DFT results

[DFT (PBEsol)] tetragonal TiVC2 (110) (P4/mmm), 6.3 Å slab: work function Φ = 3.95 eV
[DFT (PBEsol)] NaCl-type SnSb (001), 15.2 Å slab: work function Φ = 4.26 eV
[PBE+D3(BJ)] monoclinic AgF2 (P21/c), two-dimensional (2D) nanosheet, layer count 1: work function Φ = 7.09 eV
[PBE+D3(BJ)] rhombohedral YCl (R-3m), two-dimensional (2D) nanosheet, 3-layer stack: work function Φ = 4.76 eV
[r2SCAN+D3(BJ)] cubic Cu (111) (Fm-3m), 4.2 Å slab: work function Φ = 4.73 eV; vs experiment: work function = 4.94 eV (fcc, (111) face, photoemission spectral width with He I)
[DFT (PBEsol)] trigonal TaGeSi (0001) (P3212), 13.3 Å slab: work function Φ = 4.36 eV
[DFT (PBEsol)] tetragonal CaFe2PAs (100) (I4mm), 7.7 Å slab (remark: doubtful): work function Φ = 4.16 eV
[DFT (PBEsol)] IrCu (P4/mmm), (110) surface, 11.3 Å film: work function Φ = 5.29 eV
[DFT-LDA] hexagonal LuAl3 (0001) (P63/mmc), 9.2 Å slab: work function Φ = 4.21 eV
[DFT (PBEsol)] tetragonal Na2Au (101) (I4/mcm), 4.3 Å slab: work function Φ = 2.86 eV
[RPBE] O3-LiCoO2 (11-20), 7.0 Å slab: work function Φ = 4.02 eV; vs experiment: LiCoO2 (R-3m): work function = 4.36 eV (p-type)
[AM05] L12 ScPt3 (111) (Pm-3m), 6.9 Å slab: work function Φ = 4.65 eV
[DFT-LDA] hexagonal InP (10-10) (P63/mmc), 13.4 Å slab: work function Φ = 5.48 eV; vs experiment: InP (zincblende, F-43m): work function = 4.65 eV (5e+15 carriers per cm³, 300 K, n-type, photoemission)
[DFT (PBEsol)] tetragonal NbTe4 (110) (P4/mcc), 13.8 Å slab: work function Φ = 4.03 eV
[PBE+D3] rhombohedral MgGeN2 (10-10) (R-3m), 3.4 Å slab: work function Φ = 5.46 eV
[vdW-DF-C09] monoclinic TaSnSe4 (P2/m), two-dimensional (2D) nanosheet, layer count 1: work function Φ = 5.58 eV
[DFT (PBE)] orthorhombic NiSi (100) (Pnma), 7.8 Å slab: work function Φ = 4.84 eV; vs experiment: NiSi (Pnma): work function = 4.84 eV
[SCAN] TiSi, (010) film, about 8 Å thick, with Ta for the outermost Ti: work function Φ = 3.96 eV
[DFT (PBE)] W4Te5Se3, sheet (remark: doubtful): work function Φ = 4.47 eV
[WC] B1 YAs (001), 11.5 Å slab: work function Φ = 4.03 eV
[DFT (PBEsol)] cubic MnS2 (001) (Pa-3), 10.9 Å slab: work function Φ = 4.98 eV
[BLYP] cubic MoO2 (001) (Fd-3m), 8.1 Å slab (remark: doubtful): work function Φ = 4.14 eV; vs experiment: MoO2 (P21/c): work function = 5.9 eV (photoemission spectroscopy)
[r2SCAN+D3(BJ)] rhombohedral Ti2Te2P (R-3m), two-dimensional (2D) nanosheet, 3-layer stack: work function Φ = 5.02 eV
[DFT (PBE)] TaNbP2 (P-6m2), (11-20) surface, 6.6 Å film: work function Φ = 4.14 eV